r²SCAN+rVV10 gives SnZnK (P6₃/mmc, hexagonal) a largest atomic moment of 0.12 μB, a magnetisation of 0.07 T, a size of the spin polarisation at Fermi level of 45 % and a lead of parallel spins over the best other order of 16 meV per magnetic atom.
AMSET in r²SCAN with spin-orbit coupling predicts that BeMgGeSe₄ (I-4, tetragonal) (temperature: 300, carriers: holes, doping: 19) has a Seebeck coefficient with 10¹⁹ holes per cm³ at 300 K by AMSET of 258 μV/K.
r2SCAN meta-GGA gives Hf4CN3 (Cmmm) a volume of 11.8 Å³/atom.
r²SCAN+rVV10 gives B₂SO₆ (I-42d, tetragonal) a net magnetic moment of 0.00 μB/atom.
PBEsol, harmonic gives double perovskite ScNaCs₂F₆ a lowest optical phonon at Γ (negative if imaginary) by PBEsol of 73 cm⁻¹, a highest phonon at Γ without the LO shift by PBEsol of 479 cm⁻¹, a lowest phonon among the waves that double the cell (negative if imaginary) by PBEsol of 51 cm⁻¹, a most imaginary phonon (negative, or 0 if there is none) by PBEsol of 0 cm⁻¹, a top of the phonon spectrum by PBEsol of 507 cm⁻¹ and a mean phonon frequency by PBEsol of 201 cm⁻¹.
r2SCAN meta-GGA gives K₄Po₃ (R-3m, rhombohedral) an electronic permittivity of 4.75.
GGA-PBE predicts that KMg4As3 (R-3m) has a volume of 25.7 Å³/atom.
r²SCAN+rVV10 gives Bi₂Pb₅O₄F₈ (I4/mmm, tetragonal) a formation energy of -2.11 eV/atom.
r2SCAN meta-GGA predicts that GaFe₂Lu₂ (Immm, orthorhombic) has a largest atomic moment of 2.28 μB, a magnetisation of 0.00 T, a size of the spin polarisation at Fermi level of 0.0 % and a lead of parallel spins over the best other order of -61.6 meV per magnetic atom.
r2SCAN meta-GGA gives Li₂LaO₃H (P2₁/m, monoclinic) a static dielectric constant of 14.7.
r²SCAN+rVV10 gives GaSe (C2/m, monoclinic) a formation energy of -0.66 eV/atom. In experiments on GaSe (P-6m2), the formation enthalpy is -159 kJ/mol (298 K).
r²SCAN+D4 gives LuOI (Cmcm, orthorhombic) a net magnetic moment of 0.00 μB/atom.